[DFT-LDA] AuCl₃ [No. 14], (001)-plane biaxial strain: -0.5%: mean electron effective mass = 2.31 m_e
[vdW-DF-cx] Mg2TiSiN4 [Pmc21]: mean electron effective mass = 3.44 m_e
[vdW-DF2] SrTaNO₂ [No. 46]: mean electron effective mass = 0.49 m_e
[r2SCAN meta-GGA] double perovskite MgLa₂GeO₆, (0001)-plane biaxial strain: -3%: mean electron effective mass = 1.05 m_e
[GLLB-SC] ZrTi₂Pt₃Si₃ [No. 156]: mean electron effective mass = 0.53 m_e
[HSE06+D3(BJ)] C₂H₈ClN₅O [No. 2], uniaxial strain ∥ [001]: -4.5%, transverse dimensions constant (remark: doubtful): mean electron effective mass = 4.09 m_e
[DFT (PBEsol)] Ba₃WO₆ [No. 225]: mean electron effective mass = 0.65 m_e
[HLE16] Tl₂TeO₂F₄ [No. 87] (remark: doubtful): mean electron effective mass = 5.47 m_e
[LAK] CFN [No. 59], pressure: 1.5 GPa: mean electron effective mass = 0.66 m_e
[r2SCAN meta-GGA] HfRuI₆ [No. 162]: mean electron effective mass = 1.05 m_e
[PBEsol+D3(BJ)] wurtzite ZnS, [11̄00], [112̄0] shear strain component = +1.2%: mean electron effective mass = 0.16 m_e; vs measured: unstrained ZnS (P63mc): electron mass = 0.28 m_e (experimental value quoted from Madelung's 1992 compilation)
[r2SCAN+D4] Xe [No. 194]: mean electron effective mass = 0.41 m_e
[PBEsol+D3(BJ)] rock-salt NaF: mean electron effective mass = 0.55 m_e
[r2SCAN+rVV10] C8H7SbS2 [P21]: mean electron effective mass = 1.15 m_e
[HSE06+D3] urea phase IV (CH₄N₂O), pressure: 0.5 GPa (remark: doubtful: it relaxed to a cell whose proportions differ from the given one's by over 8%): mean electron effective mass = 1.02 m_e
[DFT (PBEsol)] Cs2GeCl5Br [I4mm]: mean electron effective mass = 0.55 m_e
[rVV10] C₆Br₆ [No. 14]: mean electron effective mass = 0.58 m_e
[r2SCAN meta-GGA] Sc₄N₂Se₃ [No. 12]: mean electron effective mass = 0.78 m_e
[vdW-DF-cx] As2SSe2 [C2/m], at 0.5 GPa: mean electron effective mass = 0.12 m_e
[HSE06+D3(BJ)] C₂₆H₁₈Se₂ [No. 2], pressure: 1 GPa (remark: doubtful): mean electron effective mass = 6.67 m_e
[DFT (PBEsol)] Hg3SbI3 [Pm] (remark: doubtful: the gap is so narrow that the bands may be inverted): mean electron effective mass = 0.05 m_e
[DFT (PBEsol)] KNaBeGeCl₆ [No. 146]: mean electron effective mass = 1.16 m_e
[DFT (PBEsol)] BaHOBr [P63mc], on the lattice of SrHOBr (remark: doubtful): mean electron effective mass = 0.80 m_e
[DFT (PBEsol)] PbCd₄S₃Se₂ [No. 44]: mean electron effective mass = 0.19 m_e
[DFT-LDA] Ba2InGaO5 [Cm]: mean electron effective mass = 0.31 m_e
[r2SCAN meta-GGA] CsRbWO₄ [No. 82], with the lattice vectors of CsRbOsO₄: mean electron effective mass = 0.66 m_e
[r2SCAN+D3(BJ)] SrClI [No. 12], with the lattice vectors of CaClI: mean electron effective mass = 0.62 m_e
[rVV10] C14H12O8S4 [P-1] (remark: doubtful): mean electron effective mass = 3.26 m_e
[DFT-LDA] LaYO₃ [No. 187], (0001)-plane biaxial strain: +1.6%: mean electron effective mass = 0.52 m_e
[DFT-LDA] C₁₀H₁₂O₈ [No. 2] (remark: doubtful): mean electron effective mass = 6.23 m_e
[LDA+U] H4MnO2Cl2 [C2/m], +3% uniaxial strain along [001] (remark: not the ground state): mean electron effective mass = 0.44 m_e
[DFT (PBEsol)] CsY₂TlTe₄ [No. 187]: mean electron effective mass = 0.49 m_e